First-principles data

## SrZr3O6 (space group R32), at 15 GPa
HSE results
remark: doubtful: the step to a band edge, which was taken from another method's bands, may not hold here
theoretical energy band gap: 0.5 eV

## cubic ordered Si0.125Ge0.875 (space group P-43m), +1% isotropic strain within the (110) plane
r²SCAN results
remark: without LO-TO splitting
highest optical phonon frequency at Γ: 384 cm⁻¹

## orthorhombic Hf2ZrGeO8 (space group Pmm2)
rSCAN results
remark: doubtful: it includes the strain energy of another functional's geometry
formation energy: -3.2 eV per atom

## CuPt-ordered GaAlAs2 (space group R3m)
LDA results
cell volume per atom: 22 A^3/atom

## trigonal Pd3TeSe5 (space group P3m1), with the lattice vectors of Pt3TeSe5
r2SCAN+rVV10 results
density of electronic states g(E) within roughly 0.2 eV on either side of the Fermi level: 0.406 states/eV per atom

## trigonal NbBiCl (space group P3m1)
LDA results
theoretical energy band gap: 0.0 eV

## CaBe2CS (space group P3m1), +3.6% biaxial strain in the (0001) plane
GW (G₀W₀@LDA) results
theoretical energy band gap: 2.4 eV

## monoclinic CaAgMnF6 (space group C2/c)
r²SCAN results
theoretical E_CBM − E_VBM over the mesh k-points only (may exceed the true E_g, taken as 0 if below 0.1 eV): 0.85 eV

## cubic CuIn2O4 (space group Fd-3m)
LDA results
magnetic moment: 0.1 μ_B/atom

## cubic LiMgAuSn (space group F-43m)
optB88-vdW results
density of electronic states g(E) within roughly 0.2 eV on either side of the Fermi level: 0.193 states/eV per atom
average Fermi velocity: 8.543 10⁵ m/s

## hexagonal Mn3Pt (space group P63/mmc), +3% [1-100] uniaxial strain
PET-OMat-S (machine-learned potential) results
cell volume per atom: 12 A^3/atom
lab value: unstrained Mn3Pt (Pm-3m): volume 14.08 Å³/atom (diffraction)

## monoclinic GeC5Si2 (space group Cm)
MACE-MPA-0 (machine-learned potential) results
cell volume per atom: 10 A^3/atom

## hexagonal BaSnGe3O9 (space group P-6c2)
GGA-PBEsol results
cell volume per atom: 15 A^3/atom
lab value: volume 15.04 Å³/atom (diffraction)

## monoclinic SnTeSe (space group Cm)
MACE-MPA-0 (machine-learned potential) results
cell volume per atom: 31 A^3/atom

## rhombohedral Zn2ScAl3O8 (space group R-3m), +0.8% isotropic strain within the (0001) plane
GGA-PBEsol results
unit cell dimension a: 5.829 Å
cell length c: 14.54 Å
D_calc: 4.478 g cm⁻³
average nearest-neighbour interatomic distance: 1.950 Å
minimum first-shell coordination distance d_min of Sc: 2.068 Å
maximum distance from Sc to its first-shell neighbors: 2.068 Å

## trigonal TaWS2Se2 (space group P3m1), biaxially strained by +1% in the (0001) plane, cell otherwise fixed
r²SCAN results
density of electronic states g(E) within roughly 0.4 eV on either side of the Fermi level: 0.321 states/eV per atom